As measured, MoSe2 (1H monolayer, P63/mmc) has an electron mass of 0.8 m_e (monolayer, temperature dependence of Shubnikov-de Haas oscillation amplitude). r2SCAN+rVV10 gives MoSe2 (space group P-6m2) a m$_e$* of 0.75 m_e.
r2SCAN shifted to the HSE06 gap predicts that ZnBiO$_3$ (space group R3, No. 146) has a computed E$_{onset}$ − E$_g$ of 0.78 eV, a photon energy at which the direct absorption coefficient reaches 10 μm⁻¹ of 2.25 eV, a direct absorption coefficient at 589 nm of 0.00 per μm and an ideal PCE at 0.5 μm absorber thickness (direct transitions only) of 10.3 %.
r2SCAN+U+rVV10 shifted to the HSE06 gap predicts that NiTeI2 (space group P21/m) has a refractive index n$_b$ at 589 nm of 2.75, an index of refraction at 10° to the a-axis for a wavelength of 589 nm of 3.33 and a n(589 nm) at 22° from c of 4.02.
r²SCAN gives In$_4$RhCoSr$_2$ (space group Amm2, No. 38) a closest Co–In contact distance of 2.76 angstrom, a closest Rh–In contact distance of 2.76 angstrom, a closest Sr–Rh contact distance of 3.10 angstrom and a closest Sr–Co contact distance of 3.14 angstrom.
r²SCAN gives RuSmGe (space group P4/nmm, No. 129) a modulus of rigidity of 49.5 GPa, a modulus of elasticity of 127 GPa, a Poisson's ratio σ of 0.28, a theoretical density of 8.71 g/cm³, a bulk modulus (K) of 95.1 GPa and a universal anisotropy index A^U of 0.96.
r2SCAN+U gives KLiNpBr5 (space group C2/c) a Bader partial charge averaged over K sites of 0.88 e, a Bader partial charge averaged over Li sites of 0.90 e, a Bader partial charge averaged over Np sites of 2.01 e and a Bader partial charge averaged over Br sites of -0.76 e.
r²SCAN predicts that W$_6$V$_7$ (space group R$\bar{3}$m, No. 166) has an average atomic basin volume of vanadium from Bader analysis of 11.0 Å^3 and an average atomic basin volume of tungsten from Bader analysis of 18.6 Å^3.
r2SCAN+rVV10 predicts that ZrAuBa$_2$S$_5$ (space group Cmc2$_1$, No. 36) has an elastic modulus c$_{44}$ of 13.1 GPa, an elastic modulus c$_{55}$ of 37.4 GPa and an elastic modulus c$_{66}$ of 31.0 GPa.
r2SCAN+U+rVV10 predicts that CrZnTlCl$_6$ (space group P312, No. 149) has a total magnetic moment per atom of 0.0 Bohr magnetons per atom.
HSE06 gives Hf$_4$PN$_3$ (space group P6$_3$/mmc, No. 194) a computed E$_g$ (with SOC) of 0.00 eV.
r²SCAN predicts that VSnSe$_2$ (space group P6$_3$/mmc, No. 194) has a V$_{zz}$ at the Sn nucleus of 12.9 ×10²¹ V/m², a (V$_{xx}$ − V$_{yy}$)/V$_{zz}$ at the Sn site of 0.08, a V$_{zz}$ at the V nucleus of -4.16 ×10²¹ V/m², a (V$_{xx}$ − V$_{yy}$)/V$_{zz}$ at the V site of 0.54, a V quadrupolar coupling constant C$_Q$ (absolute value) of 5.23 MHz and a highest-frequency V NQR line of 1.09 MHz.
r2SCAN+rVV10 predicts that OsPbAg$_2$Cl$_8$ (space group P2/m, No. 10) has a magnitude of the Os spin magnetic moment with spin-orbit coupling of 0.93 μB.
r2SCAN+rVV10 gives TiInBa$_2$Se$_5$ (space group Cmc2$_1$, No. 36) an E$_{form}$ of -1.6 eV per atom.
r²SCAN gives SnInPt$_5$ (space group P4/mmm, No. 123) an elastic modulus c$_{11}$ of 249 GPa, an elastic modulus c$_{12}$ of 166 GPa, an elastic modulus c$_{13}$ of 161 GPa, an elastic modulus c$_{33}$ of 244 GPa, an elastic modulus c$_{44}$ of 78.1 GPa and an elastic modulus c$_{66}$ of 95.9 GPa.
r²SCAN gives La$_{12}$GeSi$_6$ (space group Im$\bar{3}$, No. 204) an atomic volume of 30 Å³/atom.
r²SCAN predicts that MoPa$_2$PbO$_8$ (space group Cmmm, No. 65) has a computed energy band gap of 0.7 eV.
r2SCAN shifted to the HSE06 gap predicts that K2BiWO4(PO4) (space group Ibca) has a photon energy at which the direct absorption coefficient reaches 1 μm⁻¹ of 5.47 eV, a computed E$_{onset}$ − E$_g$ of 0.13 eV, a photon energy at which the direct absorption coefficient reaches 10 μm⁻¹ of 5.60 eV, a direct absorption coefficient at 589 nm of 0.00 per μm and an ideal PCE at 0.5 μm absorber thickness (direct transitions only) of 0.0 %.
r²SCAN gives RuSc$_2$La (space group P4/mmm, No. 123) an unscreened free-electron (Drude) plasma energy of 3.93 eV, a minimum Drude plasma frequency over polarization directions of 2.93 eV, an energy of the lowest plasmon mode of 11.56 eV, a quasi-static Q$_{LSPR}$ (−ε$_1$/ε$_2$) at 633 nm of 0.32, a solar energy absorption of an opaque layer of 41 % and a visible light transmittance of a 10 nm film of 25 %.
r2SCAN+rVV10 predicts that Ba$_4$OI$_6$ (space group P6$_3$mc, No. 186) has an elastic modulus c$_{11}$ of 44.3 GPa, an elastic modulus c$_{12}$ of 18.8 GPa, an elastic modulus c$_{13}$ of 17.8 GPa, an elastic modulus c$_{33}$ of 36.6 GPa and an elastic modulus c$_{44}$ of 10.7 GPa.
r²SCAN predicts that ordered AgGa$_{0.75}$Al$_{0.25}$ (space group C2/m, No. 12) has an elastic modulus c$_{11}$ of 156 GPa, an elastic modulus c$_{12}$ of 58.1 GPa, an elastic modulus c$_{13}$ of 69.0 GPa, an elastic modulus c$_{22}$ of 95.3 GPa, an elastic modulus c$_{23}$ of 91.0 GPa and an elastic modulus c$_{33}$ of 112 GPa.
r2SCAN shifted to the HSE06 gap predicts that elpasolite AlLiK$_2$F$_6$ has a photon energy at which the direct absorption coefficient reaches 10 μm⁻¹ of 11.01 eV, a direct absorption coefficient at 589 nm of 0.00 per μm and an ideal PCE at 0.5 μm absorber thickness (direct transitions only) of 0.0 %.
r²SCAN gives Ra$_3$SeO$_6$ (space group R$\bar{3}$, No. 148) a convex hull distance ΔE$_{hull}$ of 11 meV/atom, a crystal binding energy relative to isolated atoms of 4.50 eV per atom, a theoretical density of 8.38 g/cm³ and a formation energy per atom including spin-orbit coupling of -2.104 eV per atom.
r²SCAN predicts that HgAc$_2$O$_4$ (space group C2/m, No. 12) has an E$_{form}$ of -2.8 eV per atom.
r²SCAN gives IrCr$_3$N (space group Pm$\bar{3}$m, No. 221) a Cr 3d PDOS at E$_F$ (states/eV/Cr atom) of 0.65, an Ir 5d PDOS at E$_F$ (states/eV/Ir atom) of 0.56 and a N 2p PDOS at E$_F$ (states/eV/N atom) of 0.20.
r2SCAN+rVV10 predicts that C$_{17}$H$_{12}$O$_5$ (space group P2$_1$, No. 4) has an energy spacing of the two uppermost valence bands of 0.00 eV.
r²SCAN gives Zr2Ni3Si4 (space group Cmce) an elastic modulus c$_{44}$ of 93.2 GPa, an elastic modulus c$_{55}$ of 118 GPa and an elastic modulus c$_{66}$ of 92.4 GPa.
r2SCAN+rVV10 gives SnSrBr$_4$ (space group P2/m, No. 10) a Bader partial charge averaged over Sr sites of 1.58 e, a Bader partial charge averaged over Sn sites of 1.19 e and a Bader partial charge averaged over Br sites of -0.69 e.
r²SCAN gives Cu$_6$CaAs$_4$ (space group I4/mmm, No. 139) a Ca 3d PDOS at E$_F$ (states/eV/Ca atom) of 0.14, a Cu 3d PDOS at E$_F$ (states/eV/Cu atom) of 0.17, an As 4s PDOS at E$_F$ (states/eV/As atom) of 0.026 and an As 4p PDOS at E$_F$ (states/eV/As atom) of 0.44.
r2SCAN+U+rVV10 gives CrKRb$_2$Br$_6$ (space group P2$_1$/c, No. 14) an atomic volume of 33 Å³/atom.
r²SCAN gives BaZnF6 (space group R-3m) a Zn quadrupolar coupling constant C$_Q$ (absolute value) of 1.39 MHz, a highest-frequency Zn NQR line of 0.417 MHz, a V$_{zz}$ at the F nucleus of 21.2 ×10²¹ V/m² and a (V$_{xx}$ − V$_{yy}$)/V$_{zz}$ at the F site of 0.18.
r²SCAN predicts that Ni4GaSn (space group Pmc21) has a perceptual lightness L* of 78, a colour parameter a* of 1, a CIELAB b* of 11 and a chroma (C*$_{ab}$) of 11.
r²SCAN predicts that NbY$_2$LiO$_6$ (space group P2$_1$/c, No. 14) has an electron effective mass along b of 1.0 m_e, an electron effective mass at 25° from the normal to the bc plane of 1.7 m_e and an effective mass of electrons at an angle of 5° to [10$\bar{1}$] of 2.0 m_e.